compound  space group  case  measured  functional  remark  result
AuSrP  I-4m2  neutral missing phosphorus atom, 30-site supercell, all Δμ = 0 relative to the elemental phases  -  hybrid DFT (HSE06)  doubtful: it includes the strain energy of another functional's geometry  energy of formation 1.7 eV
Ga5AlN5P  P1  -  -  PET-OMat-S+D3(BJ) (machine-learned potential)  -  bulk modulus K 150 GPa
Cd5Hg3Se6Te2  P1  neutral Se vacancy (site 1 of 6), 32-atom cell, from the pure elements  -  vdW-DF-C09  doubtful: it includes the strain energy of another functional's geometry  energy of formation 2.2 eV
(11-20) ordered Ba0.5Ca0.5AgZn surface  P-3m1  film thickness 7.0 Å  -  DFT (r2SCAN)  -  D(E) averaged from about 0.2 eV below to about 0.2 eV above E_F 0.620 states/eV per atom
Pd2F5  P-1  fluorine-site chlorine (site 2 of 3), substituted fraction x = 1/20  -  BEEF-vdW  -  D(E) averaged from about 0.4 eV below to about 0.4 eV above E_F 0.493 states/eV per atom
(100) ZrCo2Ge2 surface  I4/mmm  film thickness 7.5 Å  -  HISS+SOC  -  calculated band gap 0.0 eV
super-Cmcm InSb  -  indium-site iron (site 2 of 2), substituted fraction x = 1/12  -  DFT (PBEsol)  doubtful  substitution energy 1.6 eV
(010) Al2O3 surface  C2/c  film thickness 8.6 Å  Al2O3 (phase not stated): mean surface energy 0.905 J/m² (polycrystal)  hybrid DFT (HSE06)  -  γ_surf 1.7 J/m²
CuSr2  C2/m  neutral oxygen interstitial, 36-atom host supercell, Cu-rich regime  -  SOGGA  doubtful: it includes the strain energy of another functional's geometry  energy of formation -4.8 eV
PbTe2  Pa-3  neutral Pb-on-Te antisite, 24-atom cell  -  hybrid DFT (HSE06)  -  calculated widest band gap in the vicinity of the Fermi level 0.208 eV; calculated energy gap between occupied and unoccupied states 0.000 eV
Sc5SbTe4  I4/m  neutral C interstitial, 30-atom cell  -  hybrid DFT (HSE06)  -  D(E) averaged from about 0.4 eV below to about 0.4 eV above E_F 0.453 states/eV per atom
Al4PtCo3  Im-3m  -  -  DFT (PBEsol)  -  D(E) averaged from about 0.4 eV below to about 0.4 eV above E_F 0.484 states/eV per atom; spin polarization near the Fermi level 22.25 %; G_VRH 80.61 GPa; Hill-averaged Young's modulus 212.0 GPa; maximum zone-centre vibrational frequency of the computational cell 399.8 cm-1; largest on-site spin moment 0.454 μ_B
Pt3TeSe4S  Cm  -  -  r2SCAN+D3(BJ)  -  mean separation ⟨d⟩ between sulfur and its 3 closest neighbors 2.416 Å; mean separation ⟨d⟩ between selenium and its 3 closest neighbors 2.523 Å
Ir4AlIn2Sn3  P2/m  -  -  HISS  -  volume per atom 18 Å³/atom
(101) Sn4AgPd surface  P4/mmm  film thickness 7.6 Å  -  DFT (PBEsol)  -  γ_surf 0.6 J/m²
(010) ordered Cd0.4Hg0.4Zn0.2S surface  Cm  film thickness 6.1 Å  -  DFT (r2SCAN)  -  electron affinity (EA) 4.2 eV
CaZn2AlSi  -  (100) film, about 12 Å thick ({100} on the underlying tetragonal axes)  -  DFT (r2SCAN)  -  calculated band gap 0.0 eV
(100) Mo5Ta3 surface  I4mm  film thickness 11.2 Å  -  DFT (r2SCAN)  -  γ_surf 3.0 J/m²
La2S3  Fddd  -  La2S3 (Pnma): volume 25.78 Å³/atom (diffraction)  DFT (r2SCAN)  -  volume per atom 32 Å³/atom
CaMgGa2  Fm-3m  Zn substituting for Mg, 1 in 8  -  SOGGA  -  substitution energy 0.5 eV
NbCs2Cl4Br2  I4/mmm  -  -  PET-OMat-S (machine-learned potential)  -  G_VRH 3.03 GPa; Hill-averaged Young's modulus 8.10 GPa; second-order elastic constant C11 15.59 GPa; second-order elastic constant C12 4.62 GPa; second-order elastic constant C13 5.89 GPa; second-order elastic constant C33 11.06 GPa
RbLiWO4  I-4  (100) surface, 8.6 Å film  -  r2SCAN+D3(BJ)  -  calculated band gap 5.0 eV
Y4ZrN5  I4/m  neutral Y vacancy, 30-atom cell  -  DFT (r2SCAN)  -  mean outward displacement of first-shell atoms from the defect site 0.175 Å; largest displacement magnitude among host-lattice atoms 0.242 Å
Pt2CoRu5Al8  I4/mmm  -  -  PET-OMat-S (machine-learned potential)  -  S-wave velocity of the polycrystalline material 3.255 km/s; θ_D from elastic constants 453.1 K